DFT results

Ta4WZrC6 (space group P3m1); TPSS (remark: doubtful: it includes the strain energy of another functional's geometry); formation energy: -0.62 eV/atom
SnPtS4 (space group P-3m1), (0001) in-plane biaxial strain of -1%; r²SCAN+rVV10; computed smallest direct gap: 1.785 eV
TiRuWN3 (space group Pm); MACE-MPA-0 (machine-learned potential); bulk modulus: 214 GPa
Rb3TiF7 (space group P4/mbm), ε_[100] = -1.5%, uniaxial; PET-OMAD-S (machine-learned potential); energy relative to the unstrained cell: 0.199 meV/atom; uniaxial stress, positive in tension: -0.257 GPa
NaBaIn2GaP4 (space group P-42m), -4.5% uniaxial deformation along [001], cell otherwise fixed; DFT-r2SCAN (remark: doubtful: the gap is so narrow that the bands may be crossed or inverted); computed smallest direct gap: 0.332 eV
ordered InGa0.5Al1.5PN2 (space group P1); rev-vdW-DF2; hole mass (harmonic mean over directions): 0.660 m_e
niobium disulfide (space group P-3m1); PBE+D3(BJ); volume: 18.2 Å³/atom
Bi4SSeTe4 (space group C2/m); DFT (LDA); volume: 31.0 Å³/atom
rock-salt SrO (space group Fm-3m), +2% uniaxial strain along [001]; DFT-PBEsol; density: 5.026 g/cm³; mean distance to the nearest neighbour: 2.557 Å; shortest distance from O to its first shell of neighbours: 2.557 Å; longest distance from O to its first shell of neighbours: 2.618 Å; mean transverse strain: -0.392 %; vs observed: unstrained SrO (cubic, Fm-3m): density 4.99 g/cm³ (single crystal, 300 K)
TeSMo2O12 (space group I4mm); PET-OMAD-S (machine-learned potential); lowest optical phonon at the zone centre (negative if imaginary): -108.0 cm⁻¹
2H-tungsten diselenide; MS2; computed smallest direct gap: 1.597 eV; vs observed: smallest direct gap 1.62 eV (spectroscopic ellipsometry)
Ge3Hf3N8 (space group R-3m); PET-OMAD-S+D3(BJ) (machine-learned potential) (remark: without LO-TO splitting); highest zone-center phonon frequency: 807 cm-1
ordered W0.25Mo0.75Se2 (space group P-6m2), ε_[1-100] = +1%, uniaxial; GFN1-xTB (tight binding); energy relative to the unstrained cell: 0.793 meV/atom; uniaxial stress, positive in tension: 1.281 GPa
Mg4PBr5 (space group P-62m); DFT-PBE; bulk modulus: 28 GPa
rock-salt SnSe (space group Fm-3m); DFT-r2SCAN; bulk modulus: 53 GPa; vs observed: SnSe (GeS-type orthorhombic (Phase I), Pnma): bulk modulus 39.8 GPa (powder, 300 K, EOS fit to synchrotron XRD P-V data)
ordered ZnGa0.5In1.5O4 (space group Cm); SevenNet-l3i5 (machine-learned potential); bulk modulus: 145 GPa